Calculated properties

| crystal | symmetry | case | expt. | theory | calculated band gap [eV] |
|---|---|---|---|---|---|
| zincblende SnC | F4̄3m, No. 216 | - | - | PBE0@PBE | 1.84 |
| Co₂CuO₄ | R3m, No. 160 | - | Co2CuO4 (spinel, Fd-3m): optical gap = 1.38 eV (powder, direct transition, 32 nm crystallites, diffuse reflectance) | PBEsol | 0.00 |
| W3Mo5N8 | P-6m2 | at 8 GPa | - | PBEsol | 0.00 |
| elpasolite ScNaCs₂Cl₆ | - | - | - | optB88-vdW | 3.90 |
| h-BN | P6₃/mmc, No. 194 | - | band gap = 6.4 eV (hexagonal, approximate) | GLLB-SC | 6.35 |
| ZnCdTe₂ | P3m1, No. 156 | uniaxial strain ∥ [112̄0]: -3%, transverse dimensions constant | - | HSE06@PBE | 1.34 |
| MoWS₄ | - | two-dimensional structure, uniaxial strain of +1.5% in the sheet plane, transverse to the shortest primitive vector | - | PBEsol | 0.00 |
| AlGaYN₃ | Imm2, No. 44 | - | - | revTPSS | 1.45 |
| Ge₂Sc₂S₅ | P3̄m1, No. 164 | - | - | HSEsol | 1.32 |
| Cd3HgZn2Te6 | P3m1 | at 6 GPa | - | HSE06@PBE | 1.35 |
| AlInSb₂ | P3m1, No. 156 | sheared by +5.4% between the [112̄0] and [0001] axes | - | HSE06@PBE | 0.98 |
| BiMnNa | P4/nmm, No. 129 | - | - | PBE | 0.39 |
| AlBNP | P3m1 | +2% biaxial strain in the (0001) plane | - | GW (G₀W₀@PBE) | 2.15 |
| calcite-type AlBO3 | R-3c | - | - | vdW-DF-C09 | 5.77 |
| wurtzite CdTe | P6₃mc, No. 186 | - | CdTe (P63mc): band gap = 1.47 eV (film, UV-Vis absorption) | HSE06 | 1.44 |
| GeBrI | - | two-dimensional structure | - | HSE06@PBE | 3.07 |